Calculated properties

TM gives Ni₃Sn (P6₃/mmc) (remark: doubtful: it includes the strain energy of another functional's geometry) a formation energy of -0.28 eV/atom. Experiment gives Ni3Sn (P63/mmc) a formation enthalpy of -93.8 kJ/mol.
LDA predicts that CaPtSe₃ (P6₃/mmc) (remark: doubtful: it includes the strain energy of another functional's geometry) has a formation energy of -0.67 eV/atom.
rMS-RPBEl predicts that Al6PAs2Sb3 (Cm) (remark: doubtful: it includes the strain energy of another functional's geometry) has a formation energy of -0.32 eV/atom.
mBEEF predicts that Lu4SbSe3 (I4/mmm) (remark: doubtful: it includes the strain energy of another functional's geometry) has a formation energy of -1.44 eV/atom.
MACE-MPA-0 (machine-learned potential) predicts that Mn2W5 (C2/m) has a formation energy of 0.11 eV/atom.
HSE06 predicts that CoCuAs (F-43m) (remark: doubtful: it includes the strain energy of another functional's geometry) has a formation energy of 0.29 eV/atom.
r²SCAN predicts that WTiO₄ (I4₁md) has a formation energy of -2.64 eV/atom.
PBEsol gives FeRhAl₂ (P4/mmm) a formation energy of -0.73 eV/atom.
PBEsol predicts that Ru₆CoRh (Pm3̄) has a formation energy of 0.40 eV/atom.
rVV10 gives C₉H₃I₂NO₂S (C2/c) a formation energy of -0.10 eV/atom.
LDA gives YB₁₂ (Fm3̄m) (remark: doubtful: it includes the strain energy of another functional's geometry) a formation energy of -0.29 eV/atom.
SevenNet-l3i5 (machine-learned potential) predicts that CrRhPd₆ (P4/mmm) has a formation energy of -0.01 eV/atom.
HSE06 predicts that Mg₂Cd₂SSe₂Te (Amm2) (remark: doubtful: it includes the strain energy of another functional's geometry) has a formation energy of -1.00 eV/atom.
vdW-DF2 predicts that Sc4In2BN7 (I4mm) (remark: doubtful: it includes the strain energy of another functional's geometry) has a formation energy of -0.95 eV/atom.
r²SCAN predicts that PbHg3STe3 (R3m) has a formation energy of -0.17 eV/atom.
WC predicts that CdCuGe₂P₃As (P1) (remark: doubtful: it includes the strain energy of another functional's geometry) has a formation energy of -0.03 eV/atom.
PET-OMat-S (machine-learned potential) predicts that Ba₂SrCu₃As₃ (R32) (R32 configuration, 58% heteroatomic pairs) has a formation energy of -0.74 eV/atom.
MACE-MPA-0 (machine-learned potential) gives RuP₄ (C222₁) a formation energy of -0.43 eV/atom.
HSE06 gives Sc2V3Rh (R-3m) a formation energy of -0.22 eV/atom.
r²SCAN predicts that BiSbSe₃ (P1̄) has a formation energy of -0.32 eV/atom.
MACE-MPA-0 (machine-learned potential) predicts that Sc₄AuCu₂Ga (R3̄m) has a formation energy of -0.51 eV/atom.
LDA gives Au₈InSn₂ (C2/m) a formation energy of -0.07 eV/atom.
r2SCAN+rVV10 predicts that Ca2Ag2CuNi7 (Pm) has a formation energy of -0.01 eV/atom.
r2SCAN-L predicts that As₂S₂Te (I4/mmm) has a formation energy of 0.28 eV/atom.